crystal & symmetry & system & theory & remark & result & observed \\
\hline
cubic Ga4C & Pm-3m, no. 221 & - & r²SCAN & - & mass per unit volume 6.054 g/cc; average nearest-neighbor distance ⟨d_NN⟩ 2.331 Å; a-axis lattice constant 4.305 Å; min. NN distance for Ga 2.153 Å & - \\
hexagonal TiSe (titanium monoselenide) & P6_3/mmc, no. 194 & (0001)-plane biaxial strain: -2.4% & r2SCAN+rVV10 & - & mean atomic volume 16 Å³/atom & unstrained TiSe (P63/mmc): volume 17.06 Å³/atom (diffraction) \\
tetragonal Cu3Se2 & P-42_1m, no. 113 & (001)-plane biaxial strain: -1% & GGA-PBE & - & mean atomic volume 18 Å³/atom & unstrained Cu3Se2 (P-421m): volume 17.54 Å³/atom (diffraction) \\
monoclinic BiSb3Te6 & Cm, no. 8 & (100)-plane biaxial strain: -1.2% & PBE+D3(BJ) & - & a-axis lattice constant 20.38 Å; cell parameter along the b axis 4.248 Å; unit-cell edge length c 7.367 Å; mass per unit volume 7.025 g/cc; average nearest-neighbor distance ⟨d_NN⟩ 3.024 Å; shortest bond length from Bi to its first coordination sphere 3.058 Å & - \\
Cu2FeSnS4 & I-42m & +4.5% uniaxial strain along [110] & WC & - & magnetic moment 0.5 μ_B/atom & - \\
orthorhombic TiGe3O8 & Immm, no. 71 & - & GGA-PBEsol & without LO-TO splitting & highest phonon wavenumber at q = 0 (without LO–TO splitting) 823 cm⁻¹ & - \\
TiCo & Pm-3m & -3% biaxial strain in the (001) plane & PET-OMat-S (machine-learned potential) & not the ground state; without LO-TO splitting & highest phonon wavenumber at q = 0 (without LO–TO splitting) 226 cm⁻¹ & - \\
SnGeSi2O8 & C2 & -2.4% biaxial strain in the (100) plane & DFT-LDA & - & computed E_g 3.0 eV & - \\
trigonal In2NSb & P3m1, no. 156 & - & GGA-PBE & - & N(E) within ~0.2 eV of E_F 0.383 states/eV per atom; ⟨v_F⟩ 4.837 10⁵ m/s & - \\
CdHgTe2 & P-4m2 & - & GGA-PBE & - & mean atomic volume 36 Å³/atom & - \\
trigonal Mg6Se5Te & P3m1, no. 156 & - & SevenNet-0 (machine-learned potential) & - & minimum optical phonon frequency ω_min at the Γ point (imaginary modes negative) 29.57 cm⁻¹ & - \\
tetragonal AlGaCu2Se4 & I-4, no. 82 & under uniaxial strain of -1.5% in the [001] direction, other dimensions fixed & GGA-PBE & - & average electron effective mass 0.07 mₑ & - \\